## HfZrN2 [P-6m2]
PET-OMat-S (machine-learned potential) results
remark: without LO-TO splitting
top optical phonon: 625 cm⁻¹

## CaMg2I6 [C2/m, No. 12]
PBE+D3 results
remark: doubtful: it includes the strain energy of another functional's geometry
energy of formation: -1.51 eV per atom

## (110)-oriented cubic CdSe surface [F-43m, No. 216], 8.8 Å film
PBE results
ionization potential: 5.73 eV
measured: CdSe (wurtzite, P63mc): ionisation energy = 6.62 eV ((110) face, photothreshold)

## MnGaGe [P4/nmm], (100) surface, 5.9 Å film
r²SCAN results
density of states within about 0.2 eV of the Fermi level: 0.421 states/eV per atom
spin polarisation near the Fermi level: -8.86 %
largest spin moment on one atom: 3.499 μB

## La2ScInO6 [P2_1/c, No. 14]
MACE-MPA-0+D3(BJ) (machine-learned potential) results
energy of formation: -3.28 eV per atom

## ordered Ba0.75Sr0.25Cl2 [Pm-3m, No. 221]
PBEsol results
static permittivity: 7.8

## ordered Cs0.25K0.75Cl [Im-3m, No. 229]
LDA results
shear modulus (Hill average): 15.36 GPa
Young's modulus (Hill average): 38.87 GPa
highest zone-centre vibration of the computed cell: 182.1 cm⁻¹
energy of mixing from CsCl and KCl in the Pm-3m structure: 36.05 meV/atom
Poisson's ratio (Hill average): 0.265
longitudinal speed of sound in a polycrystal: 3.940 km/s

## TaNbN2 [Pmc21], (010) surface, 5.7 Å film
PBE results
density of states within about 0.2 eV of the Fermi level: 0.418 states/eV per atom

## Zr2GeSiO8 [P-4m2, No. 115], Sb_Zr, 1 in 4
LDA results
net spin moment of the cell: 1 μB
largest spin moment on one atom: 0.425 μB

## demicheleite-(I) (BiSI) [Pnma, No. 62], (010) facet, 4.2 Å film
PBEsol results
calculated smallest direct gap: 2.292 eV
measured: bulk BiSI (Pnma): smallest direct gap = 1.63 eV (room-temperature photoluminescence peak)

## ordered WS1.25Te0.75 [P3m1, No. 156], Mo_W (site 4 of 4), 1 in 12
PBE results
remark: doubtful: it includes the strain energy of another functional's geometry
substitution energy: -0.17 eV

## Ta2VN3 [P-62m, No. 189]
PBEsol results
lowest optical phonon at the zone centre (negative if imaginary): 194.6 cm⁻¹

## TlIn2I3, two-dimensional crystal
PBE results
energy of formation: -0.61 eV per atom

## NbMoSe4 [P-3m1]
vdW-DF-cx results
remark: doubtful
density of states within about 0.4 eV of the Fermi level: 0.387 states/eV per atom

## TiTa3O8 [P2/m, No. 10]
r²SCAN results
density of states within about 0.4 eV of the Fermi level: 0.380 states/eV per atom
spin polarisation near the Fermi level: 29.82 %
largest spin moment on one atom: 0.537 μB

## ZnCl2 [R-3m, No. 166], two-dimensional crystal, 3 layers
HSE06@PBE results
ionization potential: 8.84 eV

## ScInN2 [R-3m], under +1.6% of biaxial strain in the (0001) plane ({111} on the underlying cubic axes)
HSE06 results
calculated widest gap near the Fermi level: 3.216 eV
calculated gap between filled and empty levels: 3.216 eV

## (001)-oriented beta-FeB surface, 5.9 Å film
PET-OMat-S (machine-learned potential) results
surface energy: 2.82 J/m²

## trigonal Ge2Sb2Te5
rVV10 results
calculated widest gap near the Fermi level: 0.358 eV
calculated gap between filled and empty levels: 0.358 eV
measured: optical gap = 0.5 eV (hexagonal)

## HfSnO4 [Cm, No. 8]
HSE06@PBE results
calculated widest gap near the Fermi level: 4.328 eV
calculated gap between filled and empty levels: 4.328 eV

## (11-20)-oriented VSiC2 surface [R3m, No. 160], 4.6 Å film
LDA results
density of states within about 0.2 eV of the Fermi level: 0.413 states/eV per atom

## HfNbSnS6 [P3m1], Se substituting for S (site 5 of 6), 1 in 24
LDA results
density of states within about 0.4 eV of the Fermi level: 0.246 states/eV per atom

## hexagonal Rb3Sb
PET-OMAD-S (machine-learned potential) results
volume: 47.4 Å³ per atom

## Heusler MnNi2Sb [Fm-3m, No. 225]
PET-OMat-S (machine-learned potential) results
energy of formation: -0.13 eV per atom

## (001)-oriented monoclinic GaAlO3 surface, 11.0 Å film
LDA results
electron affinity: 5.50 eV

## (100)-oriented InGaTe5 surface [I-4, No. 82], 11.9 Å film
PBEsol results
surface energy: 0.24 J/m²

## Cu2MnSn [Cmcm, No. 63]
WC results
density of states within about 0.2 eV of the Fermi level: 0.502 states/eV per atom
spin polarisation near the Fermi level: -21.28 %
largest spin moment on one atom: 3.197 μB
measured: Cu2MnSn (Heusler, Fm-3m): ordered moment = 4.1 μB (for Mn)

## NaLiAg2Cl4 [Pmm2, No. 25], Cd_Li, 1 in 4
PBEsol results
lattice constant a: 3.906 Å
lattice constant b: 5.446 Å
lattice constant c: 7.679 Å
mean distance from the doped site to its 6 nearest neighbours: 2.854 Å
change in volume per atom: 2.783 %

## CuO, Bi_Cu in a sheet, 12.5% Bi
PBEsol results
remark: doubtful
work function: 4.89 eV

## rhombohedral GeTe
PBEsol results
lattice constant a: 4.161 Å
lattice constant c: 10.49 Å
density: 6.341 g/cm³
mean distance to the nearest neighbour: 2.826 Å
mean distance from Te to its 6 nearest neighbours: 2.979 Å
measured: a = 4.16, c = 10.677 Å (powder XRD), density = 6.2 g/cm³ (approximate)

## Ni3Al4 [C2/m, No. 12]
PBE results
volume: 14.5 Å³ per atom

## ZrTiS2Se2 [Pm, No. 6], two-dimensional crystal, 2 layers
optB88-vdW results
cleavage energy: 0.43 J/m²